{"formula": "hexagonal AlCu", "sg": "P-6m2", "case": "lattice fixed to that of CoCu", "xc": "DFT-LDA", "electronic DOS in a window of about ±0.2 eV centered on the Fermi energy [states/eV per atom]": 0.214, "average electron speed at the Fermi level [10⁵ m/s]": 9.308}
{"formula": "HfNb", "sg": "Cm", "xc": "r²SCAN", "V/N [Å3/atom]": 20.1}
{"formula": "rhombohedral Li₂TaPO₆", "sg": "R3", "xc": "PW91", "electron band mass [mₑ]": 1.33}
{"formula": "PtPd3Ge4", "sg": "Pm", "case": "-3% biaxial strain in the (001) plane", "xc": "GGA-PBEsol", "length of lattice vector a [Å]": 5.548, "b lattice parameter [Å]": 3.511, "length of lattice vector c [Å]": 6.391, "density [g/cm³]": 10.74, "nearest-neighbor distance averaged over all atoms [Å]": 2.465, "shortest bond length from Pt to its first coordination sphere [Å]": 2.465}
{"formula": "tetragonal ordered PbZr₀.₅Hf₀.₅O₃", "sg": "I4mm", "xc": "GGA-PBE", "hole eff. mass (directional harmonic avg.) [mₑ]": 0.545}
{"formula": "monoclinic ordered LiInSe₀.₅S₁.₅", "sg": "C2", "xc": "PBE0", "calculated electronic band gap [eV]": 3.70}
{"formula": "cubic CoCuAl", "sg": "F-43m", "xc": "GGA-PBEsol", "average electron speed at the Fermi level [10⁵ m/s]": 2.712, "spin polarization ratio near the Fermi energy [%]": -38.84}
{"formula": "monoclinic SnGeSi₁₀", "sg": "Cm", "case": "-3% equibiaxial strain in (100)", "xc": "GGA-PBE", "remark": "doubtful: the gap is so narrow that the bands may be inverted", "hole eff. mass (directional harmonic avg.) [mₑ]": 0.211}
{"formula": "tetragonal Th₂AlH₄", "sg": "I4/mcm", "xc": "MACE-MPA-0 (machine-learned potential)", "elastic tensor component C44 [GPa]": 59.40, "Poisson's ratio (Hill)": 0.248, "longitudinal wave velocity of the polycrystalline aggregate [km/s]": 4.530, "polycrystalline transverse sound velocity [km/s]": 2.622, "elastic Debye temperature θD [K]": 363.6}
{"formula": "HfSeTe", "sg": "P3m1", "xc": "r2SCAN+rVV10", "electronic DOS in a window of about ±0.2 eV centered on the Fermi energy [states/eV per atom]": 0.140}
{"formula": "orthorhombic Zr₅TiN₆", "sg": "Pmmm", "case": "-3% (001) biaxial strain, out-of-plane dimension fixed", "xc": "AM05", "electronic DOS in a window of about ±0.4 eV centered on the Fermi energy [states/eV per atom]": 0.322}
{"formula": "tetragonal ordered Hf₀.₇₅Zr₀.₂₅O₂", "sg": "P-42m", "case": "-3% strain along [001], no Poisson relaxation", "xc": "GGA-PBEsol", "remark": "doubtful: two programs disagree under PBEsol", "hole eff. mass (directional harmonic avg.) [mₑ]": 3.052, "strain energy per atom [meV atom⁻¹]": 10.99, "applied uniaxial stress (σ > 0 for tension) [GPa]": -11.37}
{"formula": "cubic Ru₂CoSn", "sg": "Fm-3m", "xc": "r²SCAN", "electronic DOS in a window of about ±0.2 eV centered on the Fermi energy [states/eV per atom]": 0.754, "average electron speed at the Fermi level [10⁵ m/s]": 3.666, "spin polarization ratio near the Fermi energy [%]": -59.33, "maximum local spin moment [μB]": 2.421}
{"formula": "gamma-Nb4N3", "sg": "I4/mmm", "case": "+3% biaxial strain in the (001) plane, other dimensions held", "xc": "DFT-LDA", "electronic DOS in a window of about ±0.2 eV centered on the Fermi energy [states/eV per atom]": 0.437}
{"formula": "NiAs-type ScTe", "xc": "PET-OMat-S (machine-learned potential)", "remark": "without LO-TO splitting", "ω_max(Γ) [cm^-1]": 214}
{"formula": "monoclinic Hg₂ZnTe₃", "sg": "C2", "case": "+2% (001) biaxial strain, out-of-plane dimension fixed", "xc": "GLLB-SC", "remark": "doubtful", "hole eff. mass (directional harmonic avg.) [mₑ]": 0.530}
{"formula": "cassiterite (SnO₂)", "xc": "PBE+D3(BJ)", "elastic tensor component C33 [GPa]": 385.5, "elastic tensor component C44 [GPa]": 87.08, "Poisson's ratio (Hill)": 0.297, "experiment": "C33 = 449.6 GPa (cassiterite (rutile structure), 298 K), C44 = 103.1 GPa (single crystal, 300 K), Poisson's ratio = 0.29 (298 K)"}
{"formula": "monoclinic NaLiMn₃O₆", "sg": "C2", "xc": "PBEsol+U", "maximum local spin moment [μB]": 3.284}
{"formula": "rhombohedral MnCdTe₂", "sg": "R3m", "xc": "PET-OMat-S (machine-learned potential)", "remark": "not the ground state", "V/N [Å3/atom]": 34.1}
{"formula": "rhombohedral La₂NiZnO₆", "sg": "R-3", "case": "-1.5% [0001] uniaxial strain", "xc": "GGA-PBEsol", "avg. transverse strain εT [%]": 0.486}
{"formula": "tetragonal ordered Ga₀.₅Al₀.₅P", "sg": "P-4m2", "case": "+1.5% (001) biaxial strain, out-of-plane dimension fixed", "xc": "GFN1-xTB (tight binding)", "minimum optical phonon frequency ω_min at the Γ point (imaginary modes negative) [cm^-1]": 83.66}
{"formula": "cubic ZnCo₃C", "sg": "Pm-3m", "case": "lattice fixed to that of MgCo₃C", "xc": "GGA-PBE", "electronic DOS in a window of about ±0.2 eV centered on the Fermi energy [states/eV per atom]": 0.765, "spin polarization ratio near the Fermi energy [%]": -58.52, "maximum local spin moment [μB]": 0.409, "orientationally averaged unscreened plasma frequency [eV]": 2.864, "direction-averaged ρλ [10⁻¹⁶ Ω m²]": 14.29}
{"formula": "monoclinic GaLu₃O₆", "sg": "Cm", "xc": "MACE-MPA-0 (machine-learned potential)", "remark": "without LO-TO splitting", "ω_max(Γ) [cm^-1]": 650}
{"formula": "rhombohedral ordered Si₀.₅Ge₀.₅", "sg": "R-3m", "case": "+3% [11-20] uniaxial strain", "xc": "GGA-PBEsol", "length of lattice vector c [Å]": 19.17, "density [g/cm³]": 3.833, "nearest-neighbor distance averaged over all atoms [Å]": 2.398, "shortest bond length from Ge to its first coordination sphere [Å]": 2.409, "longest Ge bond length in the first coordination shell [Å]": 2.451, "avg. transverse strain εT [%]": -0.641}